Computed values

We ran PBE on Pb3Sn2Se2Te3 (I4mm) (at 4 GPa) and found that its relative change in volume ΔV/V_0 is -8.503 %.
We ran Stillinger-Weber (force field) on Hg1 S3 Se2 Zn4 (Cm) (-1% (0001) biaxial strain) and found that its total energy per atom referenced to zero strain is 1.637 meV atom⁻¹ and its average in-plane stress (tensile positive) is -1.160 GPa.
We ran PBEsol on NaLaZr2O6 (I-42m) and found that its density is 5.490 g/cm3, its ⟨d_NN⟩ is 2.170 Å, its a-axis lattice constant is 5.661 Å, its c is 8.310 Å and its ⟨d⟩ from the Zr site to its 6 NNs is 2.078 Å.
In experiments on CaO (Fm-3m), the band gap is 7.0 eV (NaCl type, approximate value). When rock-salt CaO (Fm-3m) is calculated with GW (G0W0@PBE), the calculated band gap is 5.95 eV.
We ran r2SCAN on CsHg4As3 (P4/mmm) and found that its E_f is -0.03 eV per atom.
We ran PBE on a nanosheet of Fe1 Mn1 P2 Te6 (remark: doubtful) and found that its a-axis lattice constant is 6.829 Å, its ⟨d_NN⟩ is 2.522 Å and its height difference Δz between the highest and lowest atoms is 3.152 Å.
We ran HSE06 on cubic perovskite strontium zirconium oxide and found that its calculated band gap is 4.79 eV.
In experiments on NiF2 (P42/mnm), the bulk modulus is 119 GPa. We ran SevenNet-l3i5 (machine-learned potential) on rutile nickel difluoride (P42/mnm) and found that its incompressibility is 118 GPa.
When WO3 (tungstic oxide) (Pm-3m) (-1.5% (001) biaxial strain) is calculated with PBEsol (remark: without LO-TO splitting), the highest-frequency Γ mode without LO–TO splitting is 639 cm^-1.
When Al2NP (P3m1) is calculated with PET-OMat-S (machine-learned potential) (remark: without LO-TO splitting), the highest-frequency Γ mode without LO–TO splitting is 625 cm^-1.
We ran PBEsol+U on Hg5 S3 Se2 (R3m) and found that its calculated band gap is 0.00 eV.
In the lab, unstrained Ga2PAs (alloy, F-43m) shows a band gap of 2.0 eV (300 K). We ran GW (G0W0@PBE) on CuAu-ordered Ga2PAs (+0.5% strain applied along the [001] axis) and found that its calculated band gap is 1.64 eV.
When Al2 As2 In1 Sb1 (Imm2) is calculated with PBEsol, the calculated direct band gap is 0.432 eV.
When Al5 Co3 (Im-3m) is calculated with MACE-MPA-0 (machine-learned potential) (remark: without LO-TO splitting), the highest-frequency Γ mode without LO–TO splitting is 439 cm^-1.
In experiments on unstrained AsI3 (R-3), the band gap is 2.31 eV (90 K, indirect, optical absorption). When AsI3 (arsenous iodide) (P63) (using the PI3 cell parameters) is calculated with HSE06@PBE, the calculated band gap is 2.68 eV.
We ran PBE+D3(BJ) on Ga1 In1 Te2 (P63mc) (remark: doubtful: the gap is so narrow that the bands may be crossed or inverted) and found that its calculated direct band gap is 0.207 eV.
When Se2 Sn1 Zn1 (P4/mmm) is calculated with PBE, the density is 6.511 g/cm3, the ⟨d_NN⟩ is 3.010 Å, the a-axis lattice constant is 3.532 Å, the c is 6.994 Å and the ⟨d⟩ from the Se site to its 14 NNs is 3.252 Å.
We ran PBEsol on Al1 B2 Ga1 N4 (Amm2) and found that its a-axis lattice constant is 2.805 Å, its b is 5.604 Å, its c is 8.353 Å, its density is 4.409 g/cm3 and its ⟨d_NN⟩ is 1.692 Å.
When unstrained CsCdCl3 (P63/mmc) is measured, the optical gap is 4.75 eV (optical absorption). We ran GW (G0W0@PBE) on CsCdCl3 (cesium cadmium trichloride) (R3m) (using the CsGeCl3 cell parameters) and found that its calculated band gap is 3.63 eV.
We ran LDA on Ge7 Si1 (P-43m) (-0.8% (111) biaxial strain) and found that its total energy per atom referenced to zero strain is 1.653 meV atom⁻¹ and its average in-plane stress (tensile positive) is -1.562 GPa.
We ran PET-OMat-S (machine-learned potential) on Ag3 Ni3 Sn2 (Pm) (+2.4% (001) biaxial strain) and found that its total energy per atom referenced to zero strain is 7.566 meV atom⁻¹ and its average in-plane stress (tensile positive) is 2.902 GPa.
Experimentally, Co0.75Mn0.25 (alloy, Fm-3m) has an ordered moment of 0.6 μB (for Co, average moment). We ran TPSS on Co3 Mn1 (Pm-3m) and found that its electronic density of states near the Fermi level (within about 0.2 eV) is 1.319 states/eV per atom, its average band velocity magnitude at E_F is 2.784 10⁵ m/s, its spin polarization P close to the Fermi level is 43.30 % and its maximum atom-resolved spin moment is 2.281 Bohr magnetons.
When Fe2 O6 Ru1 Sc1 (R3) (sheared by +1.5% between the [0001] and [11-20] axes) is calculated with PBEsol, the maximum atom-resolved spin moment is 3.507 Bohr magnetons, the total energy per atom referenced to zero strain is 0.264 meV atom⁻¹ and the shearing stress is 0.629 GPa.
We ran PBE0@PBE on Cd1 Mg1 Te4 Zn2 (Cm) and found that its calculated band gap is 2.59 eV.
When Ge8 Mo2 Nb1 W1 (Pmmm) (+1% strain applied along the [100] axis) is calculated with MACE-MPA-0 (machine-learned potential), the total energy per atom referenced to zero strain is 1.091 meV atom⁻¹ and the σ_uniaxial (tensile > 0) is 2.195 GPa.
We ran LDA on a sheet of HfPtS2Se2 (+1.6% biaxial strain in its plane) and found that its electron effective mass m* is 0.37 m_0.
Measurements on Ta (P-421m) find a volume of 18.34 Å³/atom (diffraction). We ran PBEsol on hcp elemental tantalum and found that its atomic volume is 18.1 Å^3/atom.
When Cd2 Mg3 O8 Zn3 (P3m1) (+1.5% strain applied along the [1-100] axis) is calculated with PBE, the atomic volume is 13.4 Å^3/atom.
We ran PBE on Hf1 O8 Zr3 (I-42m) and found that its atomic volume is 11.4 Å^3/atom.
We ran rev-vdW-DF2 on NbMoS4 (P-6m2) (remark: without LO-TO splitting) and found that its highest-frequency Γ mode without LO–TO splitting is 443 cm^-1.
When Cd2WC2 (Imm2) is calculated with MACE-MPA-0 (machine-learned potential) (remark: doubtful: it relaxed to a cell whose proportions differ from the given one's by over 8%), the modulus of rigidity (Hill average) is 19.23 GPa, the Hill Young's modulus E_H is 51.14 GPa, the Hill-averaged Poisson ratio is 0.330, the polycrystalline longitudinal elastic wave velocity v_l is 3.122 km/s, the shear sound speed (polycrystalline) is 1.573 km/s and the elastic Debye temperature θ_D is 198.6 K.
When Ag1 In1 Na2 O2 (I4mm) is calculated with PBE+D3, the E_f is -0.89 eV per atom.